First-principles data

VCrPt6 (space group P4/mmm) was studied in r2SCAN, where its total magnetic moment per atom equals 0.53 μB per atom.
Within PBEsol, Ag3Pd3InSb (space group Imm2) ((010)-plane biaxial strain: +2.4%) is found to have a calculated band gap Eg of 0.00 eV.
As measured, FePt (P4/mmm) at ambient pressure has a net moment of 1.7 μB/atom. Within PBEsol+SOC, L10 FePt (at a pressure of 2 GPa) is found to have a total magnetic moment per atom of 1.57 μB per atom.
CaLa2O4 (space group Fd-3m) was studied in r2SCAN, where its ν (Hill average) equals 0.332, its aggregate compressional wave velocity VP equals 5.469 km/s, its polycrystalline transverse sound velocity equals 2.744 km/s and its Debye temperature from elastic wave velocities equals 345.7 K.
Within HISS, Fe3Co4Sn2 (space group P-3m1) (using the Fe3Co4Ge2 cell parameters) is found to have an electronic density of states near the Fermi level (within about 0.2 eV) of 0.248 states/eV per atom, a degree of spin polarisation around EF of -21.28 % and a highest spin magnetic moment among all atomic sites of 3.300 Bohr magnetons.
Within r2SCAN, La2GaNiO6 (space group R-3) is found to have a formation energy of -2.74 eV atom⁻¹.
Within PET-MAD-S 1.6 (machine-learned potential), Mg2YSbO6 (space group R3) (+2.4% shear strain between [0001] and [1-100]) is found to have a total energy per atom referenced to zero strain of 1.848 meV/atom and a tangential stress of 2.106 GPa.
CaFe2Si2 (space group I4/mmm) was studied in HSE06, where its total magnetic moment per atom equals 0.46 μB per atom.